DFT results

HSE06 hybrid DFT predicts that LaInN2 in Pna21 has a calculated electronic band gap of 2.3 eV.

r2SCAN meta-GGA gives SrLaAlO4 in C2/m a calculated electronic band gap of 3.7 eV.

HSE06 hybrid DFT gives Ga2ZrSe2S2 in R3m a calculated electronic band gap of 1.1 eV.

r2SCAN meta-GGA gives Li2Zr3N4 in No. 166 a calculated electronic band gap of 0.0 eV.

HSE06 hybrid DFT gives KBa7Sr7Cm(O2)16 in No. 1 a calculated electronic band gap of 4.7 eV.

evGW0 predicts that HfSnO3 in No. 148 has a calculated electronic band gap of 4.3 eV.

HSE06 hybrid DFT predicts that Be2SeS in Pna21 has a calculated electronic band gap of 4.3 eV.

r2SCAN meta-GGA gives KRu4Rh4Ga6Bi2 in No. 123 a calculated electronic band gap of 0.0 eV.

r2SCAN meta-GGA gives ScHfC2 in No. 166 a calculated electronic band gap of 0.0 eV.

HSE06 hybrid DFT predicts that Ba2BeAlO3N in No. 12 has a calculated electronic band gap of 3.5 eV.

HSE06 hybrid DFT predicts that MgZn5O6 in No. 157 has a calculated electronic band gap of 2.9 eV.

r2SCAN meta-GGA gives TiSi2O6 in No. 60 a calculated electronic band gap of 3.8 eV.

r²SCAN+rVV10 predicts that Cu2AuTaTe4 in No. 111 has a calculated electronic band gap of 1.1 eV.

HSE06 hybrid DFT gives LuZnGaO4 in No. 10 a calculated electronic band gap of 3.9 eV.

HSE06 hybrid DFT gives Cu3Ta2O8 in P-1 a calculated electronic band gap of 3.4 eV.

HSE06 hybrid DFT predicts that K4MgCrMo2O12 in No. 147 has a calculated electronic band gap of 3.8 eV.

HSE06 hybrid DFT gives RbCu3Al4O8 in No. 166 a calculated electronic band gap of 2.8 eV.

Experimentally, AgAlSe2 (I-42d) has a band gap of 2.55 eV. HSE06 hybrid DFT gives chalcopyrite AgAlSe2 in I-42d a calculated electronic band gap of 2.4 eV.

r2SCAN meta-GGA gives LuHfTiRu3 in No. 156 a calculated electronic band gap of 0.0 eV.

G0W0 with spin-orbit coupling gives orthorhombic CaZrO3 in No. 62 a calculated electronic band gap of 6.3 eV.

r2SCAN meta-GGA predicts that Pd3Zn10 in No. 121 has a calculated electronic band gap of 0.0 eV.

HSE06 hybrid DFT predicts that Gd2HfO5 in Pnma has a calculated electronic band gap of 5.4 eV.

r2SCAN meta-GGA predicts that ordered ZrNbSi2SbSe0.75S0.25 in No. 99 has a calculated electronic band gap of 0.0 eV.

HSE06 hybrid DFT predicts that Ca3GeTe4 in No. 160 has a calculated electronic band gap of 1.5 eV.

r²SCANh predicts that Li4RhTa7O22 in No. 5 has a calculated electronic band gap of 1.6 eV.

HSE06 hybrid DFT predicts that LiBiO2(OH)2 in No. 12 has a calculated electronic band gap of 2.8 eV.

HSE06 hybrid DFT gives Ga3Al4SbAs6 in No. 44 a calculated electronic band gap of 1.4 eV.

r2SCAN meta-GGA gives YZrP2 in No. 123 a calculated electronic band gap of 0.0 eV.

HSE06 hybrid DFT gives Cu3Si2AsSe4 in No. 8 a calculated electronic band gap of 0.4 eV.

r²SCAN+U gives La2CoHfO6 in No. 14 a calculated electronic band gap of 3.5 eV.

HSE06 hybrid DFT gives InVO4 in I41/amd a calculated electronic band gap of 4.2 eV.

HSE06 hybrid DFT gives Li3Rh4AgCd4Sn4 in No. 111 a calculated electronic band gap of 0.0 eV.